Computed values

We ran PBEsol+D3 on P substituting for O (next to 4 Zn) in CdZnO2 [P3m1] (1 in 16) and found that its theoretical HOMO-LUMO gap is 0.000 eV. We ran PBE on 9R lithium metal and found that its near-Fermi-level density of states (DOS, window half-width ≈ 0.4 eV) is 0.473 states/eV per atom. When the point defect Bi_Te (site 1 of 2) in W4S3Se3Te2 [#156] (1 out of 6) is calculated with r2SCANh (remark: doubtful: the moment doesn't fit the electron count, so bands are partly filled on this k-mesh), the theoretical width of the largest electronic gap close to EF is 0.393 eV, the theoretical HOMO-LUMO gap is 0.000 eV, the total spin magnetic moment of the cell is 0.500 Bohr magnetons and the maximum spin magnetic moment on a single atom is 0.117 Bohr magnetons. When FeNiB2(010) [#11] (9.0 Å thick film) is calculated with LDA (remark: doubtful), the near-Fermi-level density of states (DOS, window half-width ≈ 0.2 eV) is 0.459 states/eV per atom. When Ga2Al2NP3 [Pm] is calculated with PBE, the cell length a is 6.434 Å, the cell length b is 3.742 Å, the unit cell dimension c is 6.454 Å, the density ρ is 3.400 g/cm^3, the ⟨dNN⟩ is 2.169 Å and the conventional unit cell angle β is 109.2 °. We ran PBE on S substituting for Se in a sheet of Al2TeSe (1 in 12) (remark: doubtful) and found that its E_vac − E_VBM is 5.28 eV. When C16 Al2Cu(101) (7.5 Å thick film) is calculated with PBEsol, the WF is 4.50 eV. We ran SevenNet-l3i5 (machine-learned potential) on the point defect C_N (site 2 of 3) in ordered Sc0.75In0.25N [#69] (1 out of 16) and found that its energy of substitution is 2.52 eV. When the (111) surface of Co3Mn [Pm-3m] (3.9 Å film) is calculated with PET-OMat-S (machine-learned potential), the surface formation energy is 2.18 J/m². When Zn4S3O [#215] is calculated with BLYP (remark: doubtful: the differences between the cells may be largely numerical noise or rounding), the compression modulus is 76 GPa. When the (100) surface of Cd2SSe [Pmn21] (4.2 Å film) is calculated with LDA, the theoretical bandgap is 2.15 eV. We ran PBE+D3(BJ) on a nanosheet of ordered WS1.5Se0.5 [#8] (1L) and found that its theoretical minimum direct band gap is 1.819 eV. When AlIn2GaAs4 [P-42m] is calculated with PBEsol, the volume is 25.4 Å³ per atom. We ran PBE on the (0001) surface of Cr2CN [P-3m1] (8.1 Å film) and found that its surface formation energy is 0.56 J/m². We ran r2SCAN on ordered Sc0.6Al0.4N [#12] (remark: doubtful: it includes the strain energy of another functional's geometry) and found that its ΔEf is -1.81 eV atom⁻¹. We ran PBE+D3(BJ) on a nanosheet of BiSbTe3 [#11] (1L) and found that its theoretical minimum direct band gap is 1.078 eV. We ran SevenNet-0+D3(BJ) (machine-learned potential) on the (001) surface of wolframite-type ScTaO4 [P2/c] (5.1 Å film) and found that its surface formation energy is 1.42 J/m². When AgH [P3m1] is calculated with PW91, the theoretical width of the largest electronic gap close to EF is 0.863 eV and the theoretical HOMO-LUMO gap is 0.863 eV. When CsCNS(100) [#62] (15.9 Å thick film) is calculated with r2SCAN, the ⟨dNN⟩ is 1.791 Å, the height difference between the highest and lowest nuclei in the film is 15.70 Å and the shortest interatomic distance is 1.184 Å. We ran PBE on ordered Hf0.5Zr0.5O2(010) [#7] (15.9 Å thick film) and found that its ⟨dNN⟩ is 2.030 Å, its height difference between the highest and lowest nuclei in the film is 15.46 Å and its shortest interatomic distance is 1.995 Å. We ran MACE-MPA-0 (machine-learned potential) on Zr4O4Te3S [#146] and found that its compression modulus is 120 GPa. We ran PBEsol on HfSnGeSiO8 [#2] (remark: doubtful: it includes the strain energy of another functional's geometry) and found that its ΔE_mix vs. C2/m Sn2GeSiO8 and C2/m Hf2GeSiO8 is 9.249 meV per atom. When the neutral point defect V_S in a sheet of WSSe (supercell size: 36 atoms, reference: pure elements) is calculated with SevenNet-l3i5 (machine-learned potential), the energy of formation is 2.59 eV. When CuZr2 (I4/mmm) is measured, the volume is 19.33 Å³/atom (diffraction). When MoSi2-type CuZr2 is calculated with PBEsol, the volume is 18.7 Å³ per atom.